First-principles data

- IrTe3 (Im-3): r2SCAN+rVV10 density 8.59 g/cm³, energy above competing phases 265 meV/atom, cohesive energy 3.80 eV/atom, states at Fermi level 0.66 per eV per atom [measured: IrTe3 (phase not stated): density 9.5 g/cm³ (298 K)]
- In3S4 (#164): r2SCAN volume 26.2 Å³/atom [measured: In3S4 (Fd-3m): volume 22.02 Å³/atom (diffraction)]
- AgSi2As3 (Cmc21): HSEsol magnetic moment 0.00 μB/atom
- Sr5Ge2N6 (#15): HSE06 calculated least direct gap 2.73 eV, density 4.94 g/cm³, energy above competing phases 18 meV/atom
- LaNb3O8 (#38): r2SCAN magnetic moment 0.00 μB/atom
- zinc blende InP (#216): G0W0@r2SCAN electrons' onset of fast impact ionisation by G0W0 5.9 eV, holes' onset of fast impact ionisation by G0W0 5.0 eV, lifetime of electrons 15 eV above the conduction bottom by G0W0 0.50 fs, calculated band gap by G0W0, as the ionisation rates use it 1.63 eV [measured: band gap 1.29 eV (298 K)]
- BaPb2 (Pnma): r2SCAN formation energy -0.62 eV/atom
- Pb4La4Ti7O24 (Cmce): r2SCANh volume 13.0 Å³/atom
- InGaSb2 (#122): HSE06 calculated band gap 0.58 eV [measured: Ga0.5In0.5Sb (alloy, F-43m): band gap 0.34 eV]
- Ga2Al2C3 (#166): HSE06 magnetic moment 0.00 μB/atom
- Sn4Si2Se3S5 (#1): r2SCAN+rVV10 formation energy -0.57 eV/atom
- CuAlGe2Si4As4 (#21): HSE06 calculated least direct gap 0.40 eV, density 4.21 g/cm³
- Sr2HoMoO6 (P21/c): r2SCAN+U formation energy -3.10 eV/atom
- BaZr2N3 (#164): r2SCAN formation energy -1.62 eV/atom
- MoSb2O6 (Aea2): r2SCAN magnetic moment 0.00 μB/atom
- BaCaHg4 (11-22) surface (#191): r2SCAN work function 3.16 eV